We ran DFT (PBEsol) on ordered AlAs₀.₅Sb₀.₅ (R3m, #160) and found that its computed smallest direct gap is 0.319 eV.
When substitutional niobium on the hafnium site (Nb_Hf) in cubic Laves phase HfZn₂ (1 of 8 replaced) is calculated with r2SCAN+SOC, the density of states within about 0.4 eV of the Fermi level is 0.866 states/eV per atom.
When the (1 0 0) facet of TaGa₃ intermetallic (I4/mmm, #139) (film thickness 9.5 Å) is calculated with DFT (r2SCAN), the work function is 4.53 eV.
When Al₂AsBi (112̄0) (P3m1, #156) (film thickness 12.8 Å) is calculated with LAK, the ionization potential is 4.48 eV.
When ordered In₀.₅Ga₀.₅P₀.₇₅As₀.₂₅ (Cmm2, #35) is calculated with MACE-MPA-0 (machine-learned potential), the shear modulus (Hill average) is 32.65 GPa, the Young's modulus (Hill average) is 84.70 GPa, the Poisson's ratio (Hill average) is 0.297, the Vickers hardness (empirical estimate) is 4.930 GPa, the longitudinal speed of sound in a polycrystal is 4.978 km/s and the transverse speed of sound in a polycrystal is 2.675 km/s.
We ran DFT (PBE) on hexagonal ZrO (P6̄2m, #189) and found that its volume is 13.0 Å³ per atom. Measurements on ZrO (Fm-3m) find a volume of 12.33 Å³/atom (diffraction).
When SnSi₂Ge₃ (1 0 0) (I4̄m2, #119) (8.1 Å thick hydrogen-passivated film) is calculated with PET-OMAD-S (machine-learned potential), the surface energy relative to the bulk and H2 molecules is 0.254 J/m².
When GeS (R3m, #160) is calculated with MACE-MPA-0 (machine-learned potential), the highest zone-centre vibration of the computed cell is 201.8 cm⁻¹.